DFT results

| compound | space group | functional | bulk modulus B [GPa] | observed |
|---|---|---|---|---|
| chalcopyrite CuGaTe2 | I-42d | PET-OMAD-S (machine-learned potential) | 53 | bulk modulus 51.5 GPa (from speeds of sound) |
| KLiPtF6 | P312 | PBEsol | 28 | - |
| ordered InP0.5As0.25Sb0.25 | P-4m2 | PET-OMat-S (machine-learned potential) | 48 | - |
| Pd7Ni | Fm-3m | HISS | 196 | - |